DFT results

* MgPdPtSb (F-43m): r2SCAN+rVV10 mean atomic volume 17 Å^3/atom
* ordered MgIn2Se1.5S2.5 (Cm, No. 8): r2SCAN+rVV10 formation energy from the elements -1.0 eV per atom
* Zr2TiS3Cl3 (Pmmn): r2SCAN+rVV10 K0 40 GPa
* Sm3Ni6Sb5 (P-6, No. 174): r2SCAN K0 102 GPa
* BaSn2Te2Se (I4/mmm): r2SCAN+rVV10 formation energy from the elements -0.9 eV per atom
* CaSO4 (Pmn21): a learned potential, harmonic, on a structure that the potential relaxed and DFT didn't lowest zone-center optical phonon frequency (MLIP, imaginary shown as negative) 92 1/cm, highest Γ-point phonon frequency without LO-TO splitting (machine-learning potential) 1179 1/cm, lowest phonon frequency at cell-doubling wavevectors from a machine-learning potential (negative if imaginary) 57 1/cm, wavenumber of the largest imaginary mode from a machine-learned force field (written as negative, 0 if absent) 0 1/cm, highest phonon frequency from a machine-learned interatomic potential 1271 1/cm, mean phonon frequency ⟨ω⟩ (MLIP) 495 1/cm; vs experiment: CaSO4 (Cmcm): highest zone-centre phonon 1160 cm⁻¹ (Raman)
* spinel cobalt rhodite: r2SCAN shear modulus 63 GPa, Young's modulus E 170 GPa
* Zr3GeO (Cmcm, No. 63): r2SCAN shear modulus 83 GPa, Young's modulus E 212 GPa
* Fe4Al3 (I4/mmm): r2SCAN formation energy from the elements -0.2 eV per atom
* beta-gold monoselenide (C2/m, No. 12): rev-vdW-DF2 ρ 9.83 g/cm3, energy above the convex hull of competing phases -29 meV atom⁻¹, N(EF) 0.12 per eV per atom
* LiCuTiO3 (R3c, No. 161): HSE06 formation energy from the elements -2.1 eV per atom
* Ti6C2N (P42/mnm, No. 136): r2SCAN computed band-gap energy 0.0 eV
* In2Si2O7 (C2/m): HSE06 net magnetization 0.0 μ_B/atom
* MoI3 (molybdenum triiodide) (Pmmn, No. 59): r2SCAN+rVV10 K0 13 GPa
* AuGaS2 (Ibam): HSEsol net magnetization 0.0 μ_B/atom
* Na2ZnSn5 (I-42d): r2SCAN net magnetization 0.0 μ_B/atom